Calculated properties

| Crystal | Symmetry | Case | Method | Remark | Result | lab value |
|---|---|---|---|---|---|---|
| Sc2InN3 | C2/m, No. 12 | - | LDA | - | cell parameter a 10.54 Å; lattice parameter b 3.185 Å; c 9.040 Å; D_calc 5.997 g cm⁻³; average nearest-neighbor distance 2.204 Å; ∠(a, c) of the conventional cell 115.7 degrees | - |
| 4H-silicon carbide | - | +1% strain applied along the [0001] axis | PBEsol | - | volume per atom 10 Å³ per atom | unstrained SiC (R3m): volume 10.33 Å³/atom (diffraction) |
| MoReSe4 | - | 2D sheet, +1.6% in-plane uniaxial strain perpendicular to the shortest lattice vector | PBEsol | - | average DOS within approximately ±0.2 eV of the Fermi level 0.478 states/eV per atom | - |
| HfN | P63/mmc | -1% biaxial strain in the (0001) plane | PBE | - | cell parameter a 3.119 Å; c 5.462 Å; D_calc 13.90 g cm⁻³; average nearest-neighbor distance 2.260 Å; shortest center-to-vertex distance in the Hf coordination polyhedron 2.260 Å; longest Hf–neighbour distance in the first coordination sphere 2.260 Å | unstrained HfN (fcc, Fm-3m): density 13.84 g/cm³ (theoretical density) |
| TaPtS3Se | - | 2D sheet, isotropic in-plane strain of +1% | r2SCAN | - | average DOS within approximately ±0.2 eV of the Fermi level 0.620 states/eV per atom | - |
| Al4PAs3 | Pm, No. 6 | - | PET-OMAD-S (machine-learned potential) | - | bulk modulus B0 71 GPa | - |
| YPbPS | P4/mmm, No. 123 | - | RPBE | - | volume per atom 26 Å³ per atom | - |
| InGaSb2 | P63mc | at 2 GPa | PBEsol | - | cell parameter a 4.196 Å; c 14.48 Å; D_calc 6.439 g cm⁻³; average nearest-neighbor distance 2.679 Å; average Sb-site bond length (first coordination sphere) 2.733 Å | - |
| ZnAl2P2I2 | Fmm2, No. 42 | 100% unlike-species pairs, C2 ordering | PBE | - | volume per atom 31 Å³ per atom | - |
| Cd2Ga3Al3 | P-4m2, No. 115 | - | PET-MAD-S 1.6 (machine-learned potential) | - | bulk modulus B0 67 GPa | - |
| RuNi3Si8 | P4/mmm | - | r2SCAN | - | formation energy per atom -0.4 eV per atom | - |
| CoAg3 | P-6m2, No. 187 | - | PBE | - | average DOS within approximately ±0.2 eV of the Fermi level 0.711 states/eV per atom; average Fermi velocity 4.563 10⁵ m/s; spin polarisation near the Fermi level -57.68 %; largest local spin magnetic moment μ_spin 1.851 μB | - |
| BaSrTi2O6 | Pm | - | rigid-ion Morse (force field) | doubtful | volume per atom 12 Å³ per atom | - |
| Mg2GeSiN4 | I-4 | at 10 GPa | PBE | - | calculated band gap 3.6 eV | - |
| Sr2La2Cr4O11 | Cmmm, No. 65 | - | PBE+U | - | largest local spin magnetic moment μ_spin 2.870 μB | - |
| BaSrZr2O6 | Amm2, No. 38 | - | rigid-ion Morse (force field) | doubtful | C44 75.59 GPa; isotropic Poisson ratio (VRH) 0.263; longitudinal sound speed in the polycrystalline material 7.429 km/s; polycrystalline transverse sound velocity 4.211 km/s; θD from elastic constants 570.6 K | - |
| tau-AlMn | - | - | LDA | - | magnetic moment 1.0 μB per atom | - |
| InGe2NbO6 | P4/mmm, No. 123 | - | SevenNet-0 (machine-learned potential) | - | volume per atom 14 Å³ per atom | - |
| LiRuZn2 | Fm-3m, No. 225 | - | PET-OMAD-S (machine-learned potential) | - | formation energy per atom -0.1 eV per atom | - |
| cubic rubidium sulfide | - | - | SevenNet-0 (machine-learned potential) | without LO-TO splitting | highest-frequency Γ mode without LO–TO splitting 112 cm-1 | - |
| stannite Cu2HgSnSe4 | I-42m | - | PET-OMAD-S+D3(BJ) (machine-learned potential) | - | volume per atom 23 Å³ per atom | volume 24.25 Å³/atom (diffraction) |
| Cd7SeSTe5 | Cm, No. 8 | in the unit cell of Hg7SeSTe5 | LDA | - | conduction-band effective mass 0.05 m₀ | - |
| W2TiReS8 | P3m1, No. 156 | +2% strain applied along the [11-20] axis | PBEsol | doubtful | average DOS within approximately ±0.4 eV of the Fermi level 0.294 states/eV per atom; spin polarisation near the Fermi level 10.29 % | - |
| Zr3NiSi4 | Pm, No. 6 | - | PBEsol | - | average Ni-site bond length (7 nearest neighbors) 2.466 Å | - |